DFT results

| Crystal | Symmetry | Functional | Remark | Cell volume per atom [Å³/atom] | lab value |
|---|---|---|---|---|---|
| tetragonal UWN4 | P4/mmm, No. 123 | r2SCAN meta-GGA | - | 11 | - |
| rhombohedral Pt2NiAg | R-3m, No. 166 | r2SCAN meta-GGA | - | 15 | - |
| RhCu5 | P4/mmm | r2SCAN+rVV10 | - | 12 | - |
| CsRbSe | P4/nmm | GGA-PBEsol | - | 45 | - |
| tetragonal AgBO2 | I-42d, No. 122 | r2SCAN meta-GGA | - | 9 | - |
| monoclinic Cs4IrO4 | C2/m, No. 12 | SevenNet-0 (machine-learned potential) | - | 26 | - |
| 3R β-CuCNS | - | r2SCAN meta-GGA | - | 17 | CuCNS (Pbca): volume = 16.53 Å³/atom (diffraction) |
| rhombohedral Sn4SbP2 | R-3m, No. 166 | PET-OMAD-S (machine-learned potential) | - | 24 | - |
| orthorhombic CaMg3F8 | Immm, No. 71 | PBE0 | - | 12 | - |
| monoclinic ordered Ag2FeSnSe3.5S0.5 | Pm, No. 6 | PET-OMat-S (machine-learned potential) | not the ground state | 26 | - |
| monoclinic IrNiCu2Ag3 | Cm, No. 8 | GGA-PBEsol | - | 14 | - |
| tetragonal TaRh2Zn | I4/mmm, No. 139 | r2SCAN+SOC | - | 15 | - |